When Pb$_{2}$SnS$_{2}$Se (11$\bar{2}$0) (space group No. 156) (d$_{slab}$ = 6.4 Å) is calculated with PBE, the computed min. direct gap is 0.794 eV.
When ordered In$_{0.25}$Al$_{0.75}$As (010) (space group No. 8) (d$_{slab}$ = 6.1 Å) is calculated with PBEsol, the computed min. direct gap is 0.371 eV.
When the (11-20) surface of w-BN (space group P63mc) (10.2 Å film) is calculated with HSE06@PBE, the computed min. direct gap is 5.812 eV. As measured, BN (hexagonal (h-BN), P63/mmc) has a smallest direct gap of 6.45 eV (film, doped, 300 K, photocurrent excitation spectroscopy).
When Ga$_{3}$Al$_{3}$As$_{2}$PSb$_{3}$ (space group No. 157) is calculated with PBE, the computed min. direct gap is 0.169 eV.